{"formula": "LiCa6NiGe2O12", "sg": "R32", "xc": "r²SCAN", "maximum atomic magnetic moment μ_max [μ_B]": 1.89, "magnetisation μ_0M [T]": 0.00, "energy gain of the FM state over the most stable alternative spin configuration [meV per magnetic atom]": -1.2}
{"formula": "Co₄Mn₄Si₇PN₁₆", "sg": "P1, triclinic", "xc": "r²SCAN", "maximum atomic magnetic moment μ_max [μ_B]": 3.88, "magnetisation μ_0M [T]": 0.32, "modulus of the electron spin polarization P(E_F) [%]": 100, "energy gain of the FM state over the most stable alternative spin configuration [meV per magnetic atom]": -161}
{"formula": "BaFeTe₃", "sg": "P2₁/c, monoclinic", "xc": "r²SCAN", "maximum atomic magnetic moment μ_max [μ_B]": 3.18, "magnetisation μ_0M [T]": 0.00, "energy gain of the FM state over the most stable alternative spin configuration [meV per magnetic atom]": -80}
{"formula": "MgNb2V2O8", "sg": "P21212", "xc": "r²SCAN+U", "maximum atomic magnetic moment μ_max [μ_B]": 1.92, "magnetisation μ_0M [T]": 0.00, "energy gain of the FM state over the most stable alternative spin configuration [meV per magnetic atom]": -223.1}
{"formula": "Sc₂TiAl", "sg": "P6₃/mcm, hexagonal", "xc": "r²SCAN", "remark": "the magnetic order is undecided", "maximum atomic magnetic moment μ_max [μ_B]": 1.00, "magnetisation μ_0M [T]": 0.29, "modulus of the electron spin polarization P(E_F) [%]": 6, "energy gain of the FM state over the most stable alternative spin configuration [meV per magnetic atom]": 1}
{"formula": "CsCoO₂", "sg": "Fdd2, orthorhombic", "xc": "r²SCAN+U", "maximum atomic magnetic moment μ_max [μ_B]": 2.69, "magnetisation μ_0M [T]": 0.00, "energy gain of the FM state over the most stable alternative spin configuration [meV per magnetic atom]": -280, "expt.": "CsCoO2 (Cmce): ordered moment = 2.628 μB (for Co, 300 K, neutron powder diffraction)"}
{"formula": "W3CrFe6Ge2", "sg": "P3m1", "xc": "r²SCAN", "maximum atomic magnetic moment μ_max [μ_B]": 2.65, "magnetisation μ_0M [T]": 1.21, "modulus of the electron spin polarization P(E_F) [%]": 53, "energy gain of the FM state over the most stable alternative spin configuration [meV per magnetic atom]": 13}
{"formula": "ZnNi₄O₈", "sg": "R3̄m, rhombohedral", "xc": "HSE", "maximum atomic magnetic moment μ_max [μ_B]": 1.70, "magnetisation μ_0M [T]": 0.00, "energy gain of the FM state over the most stable alternative spin configuration [meV per magnetic atom]": -8}
{"formula": "Fe₃TaO₇", "sg": "R3̄m, rhombohedral", "xc": "r²SCAN+U+rVV10", "remark": "the magnetic order is undecided", "maximum atomic magnetic moment μ_max [μ_B]": 4.08, "magnetisation μ_0M [T]": 0.39, "energy gain of the FM state over the most stable alternative spin configuration [meV per magnetic atom]": -62}
{"formula": "La2Cu2O5", "sg": "Pmmn", "xc": "r²SCAN+U", "maximum atomic magnetic moment μ_max [μ_B]": 0.63, "magnetisation μ_0M [T]": 0.00, "energy gain of the FM state over the most stable alternative spin configuration [meV per magnetic atom]": -34.2}
{"formula": "Co5Pd3", "sg": "P4/mmm", "xc": "r²SCAN", "maximum atomic magnetic moment μ_max [μ_B]": 2.18, "magnetisation μ_0M [T]": 1.25, "modulus of the electron spin polarization P(E_F) [%]": 64, "energy gain of the FM state over the most stable alternative spin configuration [meV per magnetic atom]": 13}
{"formula": "Zn₉Ti₃V₄N₁₆", "sg": "P4̄, tetragonal", "xc": "r²SCAN", "remark": "the magnetic order is undecided", "maximum atomic magnetic moment μ_max [μ_B]": 0.27, "magnetisation μ_0M [T]": 0.05, "modulus of the electron spin polarization P(E_F) [%]": 74, "energy gain of the FM state over the most stable alternative spin configuration [meV per magnetic atom]": 3}
{"formula": "Sc₂CrMoN₄", "sg": "C2, monoclinic", "xc": "r²SCAN", "maximum atomic magnetic moment μ_max [μ_B]": 2.35, "magnetisation μ_0M [T]": 0.00, "energy gain of the FM state over the most stable alternative spin configuration [meV per magnetic atom]": -47}
{"formula": "Cu₃FeGa₄O₉", "sg": "P6̄m2, hexagonal", "xc": "r²SCAN+U", "maximum atomic magnetic moment μ_max [μ_B]": 3.57, "magnetisation μ_0M [T]": 0.00, "energy gain of the FM state over the most stable alternative spin configuration [meV per magnetic atom]": -408}
{"formula": "Ti₅Cu₈Ga₃", "sg": "P4/mmm, tetragonal", "xc": "r²SCAN", "remark": "the magnetic order is undecided", "maximum atomic magnetic moment μ_max [μ_B]": 0.68, "magnetisation μ_0M [T]": 0.00, "modulus of the electron spin polarization P(E_F) [%]": 0.00, "energy gain of the FM state over the most stable alternative spin configuration [meV per magnetic atom]": -3}
{"formula": "BaCu₂(BO₃)₂", "sg": "I4̄2m, tetragonal", "xc": "r²SCAN+U", "maximum atomic magnetic moment μ_max [μ_B]": 0.67, "magnetisation μ_0M [T]": 0.00, "energy gain of the FM state over the most stable alternative spin configuration [meV per magnetic atom]": -10}